First-principles data

Q: What does PBEsol give for LaSe (No. 225) (on the lattice of LaS)?
A: The DOS within ~0.2 eV of E$_{F}$ is 0.513 states/eV per atom and the mean Fermi speed is 7.746 10⁵ m/s.

Q: What does PBE give for Ta$_{2}$CN (No. 156) (-1% biaxial strain in the (0001) plane)?
A: The DOS within ~0.2 eV of E$_{F}$ is 0.580 states/eV per atom, the mean Fermi speed is 3.464 10⁵ m/s, the total energy per atom referenced to zero strain is 2.321 meV atom⁻¹ and the average in-plane stress (σ$_{xx}$ + σ$_{yy}$)/2 (tensile > 0) is -2.720 GPa.

Q: What does PBEsol give for Pt$_{4}$AgCuIn$_{2}$ (No. 123)?
A: The DOS within ~0.2 eV of E$_{F}$ is 0.239 states/eV per atom.

Task: estimate the TPSS result for GdCuInO$_{4}$ (No. 107) (remark: doubtful).
Answer: DOS within ~0.2 eV of E$_{F}$ 0.102 states/eV per atom and spin polarization around the Fermi energy 4.35 %

Task: estimate the PBE result for Cd$_{3}$CTe (No. 47) (at 1 GPa).
Answer: DOS within ~0.2 eV of E$_{F}$ 0.244 states/eV per atom

Task: estimate the WC result for Ni2PdIrGe4 (Pm) (remark: doubtful: the average over energy may be far from the value at the Fermi level itself, and can even change the other way).
Answer: DOS within ~0.2 eV of E$_{F}$ 0.327 states/eV per atom

Q: What does PBE give for LiPd7 (Fm-3m) (remark: doubtful)?
A: The DOS within ~0.2 eV of E$_{F}$ is 1.442 states/eV per atom.

Q: What does r2SCAN give for Nd$_{2}$CuO$_{4}$ (No. 139)?
A: The DOS within ~0.2 eV of E$_{F}$ is 0.347 states/eV per atom, the spin polarization around the Fermi energy is 76.67 % and the largest atomic spin magnetic moment is 2.585 Bohr magnetons.
In experiments on it, the ordered moment is 1.3 μB (for Nd, roughly, at 0.4 K, by neutron scattering, on a single crystal).

Task: estimate the LAK result for Sn2NbTiO6 (I4mm).
Answer: DOS within ~0.2 eV of E$_{F}$ 0.212 states/eV per atom

Q: What does LDA give for Ga$_{2}$AlN$_{2}$Sb (No. 156)?
A: The DOS within ~0.2 eV of E$_{F}$ is 0.193 states/eV per atom.

Task: estimate the r2SCAN result for InGaNAs (No. 156) (+1% biaxial strain in the (11-20) plane, other dimensions held).
Answer: DOS within ~0.2 eV of E$_{F}$ 0.086 states/eV per atom, total energy per atom referenced to zero strain 2.537 meV atom⁻¹ and average in-plane stress (σ$_{xx}$ + σ$_{yy}$)/2 (tensile > 0) 2.169 GPa

Task: estimate the PBEsol result for WMo (Imma).
Answer: DOS within ~0.2 eV of E$_{F}$ 0.537 states/eV per atom and mean Fermi speed 7.158 10⁵ m/s

Q: What does PBEsol+U give for LuVO3 (Pm-3m) (on the lattice of PrVO3)?
A: The DOS within ~0.2 eV of E$_{F}$ is 0.581 states/eV per atom.

Task: estimate the PBE+D3 result for La2Ag4MgIn (P4/mmm).
Answer: DOS within ~0.2 eV of E$_{F}$ 0.725 states/eV per atom

Task: estimate the PBEsol result for NbTaCSi (No. 160).
Answer: DOS within ~0.2 eV of E$_{F}$ 0.667 states/eV per atom and mean Fermi speed 5.086 10⁵ m/s

Q: What does WC give for CuZr (No. 221)?
A: The DOS within ~0.2 eV of E$_{F}$ is 1.347 states/eV per atom and the mean Fermi speed is 3.073 10⁵ m/s.

Task: estimate the WC result for an ultrathin sheet of VOCl (+2% biaxial strain in its plane).
Answer: DOS within ~0.2 eV of E$_{F}$ 0.851 states/eV per atom, spin polarization around the Fermi energy 100 % and largest atomic spin magnetic moment 1.826 Bohr magnetons

Q: What does r2SCAN give for IrCoNiAl (F-43m)?
A: The DOS within ~0.2 eV of E$_{F}$ is 0.440 states/eV per atom, the mean Fermi speed is 3.873 10⁵ m/s, the spin polarization around the Fermi energy is -30.63 % and the largest atomic spin magnetic moment is 1.710 Bohr magnetons.

Q: What does r²SCAN+rVV10 give for NbPtSe2Te2 (P2/m) (at 0.5 GPa)?
A: The DOS within ~0.2 eV of E$_{F}$ is 0.684 states/eV per atom.

Q: What does LDA give for 1T-TiTe2 (P-3m1)?
A: The DOS within ~0.2 eV of E$_{F}$ is 0.469 states/eV per atom and the mean Fermi speed is 4.695 10⁵ m/s.

Q: What does LDA give for AuAlO$_{2}$ (No. 123) (remark: doubtful)?
A: The DOS within ~0.2 eV of E$_{F}$ is 0.313 states/eV per atom.

Q: What does PW91 give for Zr$_{4}$InAlC$_{2}$ (No. 187)?
A: The DOS within ~0.2 eV of E$_{F}$ is 0.320 states/eV per atom.

Task: estimate the vdW-DF-cx result for Hf$_{3}$TaN$_{4}$ (No. 166).
Answer: DOS within ~0.2 eV of E$_{F}$ 0.340 states/eV per atom

Task: estimate the revPBE result for a sheet of CrNbSe4 (+1.2% biaxial strain in its plane).
Answer: DOS within ~0.2 eV of E$_{F}$ 0.212 states/eV per atom, spin polarization around the Fermi energy 46.64 %, largest atomic spin magnetic moment 2.910 Bohr magnetons, total energy per atom referenced to zero strain 1.474 meV atom⁻¹ and average in-plane stress (tensile positive) 0.620 N/m

Task: estimate the WC result for Ag$_{3}$Bi (No. 221).
Answer: DOS within ~0.2 eV of E$_{F}$ 0.294 states/eV per atom and mean Fermi speed 11.00 10⁵ m/s

Q: What does AM05 give for YRe$_{2}$SiC (No. 63) (+1.5% uniaxial strain along [001])?
A: The DOS within ~0.2 eV of E$_{F}$ is 0.475 states/eV per atom.

Q: What does LDA give for NbAs (No. 225)?
A: The DOS within ~0.2 eV of E$_{F}$ is 0.856 states/eV per atom and the mean Fermi speed is 5.447 10⁵ m/s.

Task: estimate the RPBE result for WAl3 (I4/mmm).
Answer: DOS within ~0.2 eV of E$_{F}$ 0.676 states/eV per atom and mean Fermi speed 3.771 10⁵ m/s

Task: estimate the PBEsol result for rock-salt InTe (at 0.5 GPa).
Answer: DOS within ~0.2 eV of E$_{F}$ 0.444 states/eV per atom and mean Fermi speed 10.45 10⁵ m/s

Task: estimate the rVV10 result for HgGeSe$_{2}$ (No. 187).
Answer: DOS within ~0.2 eV of E$_{F}$ 0.333 states/eV per atom

Q: What does LDA+SOC give for ZrSe$_{2}$ (No. 225) (remark: doubtful)?
A: The DOS within ~0.2 eV of E$_{F}$ is 0.523 states/eV per atom.

Q: What does BLYP give for HfTa$_{3}$NbC$_{5}$ (No. 107)?
A: The DOS within ~0.2 eV of E$_{F}$ is 0.312 states/eV per atom.